Crystal & Theory & DOS within ~0.2 eV of E$_F$ [states/eV per atom] & Largest on-site spin moment [μB] & Maximum absolute local orbital moment [μB] & experiment \\
\hline
D019 Fe$_3$Ga & PBEsol+SOC & 0.787 & 2.135 & 0.050 & Fe3Ga (Fm-3m): ordered moment = 1.7 μB (for Fe) \\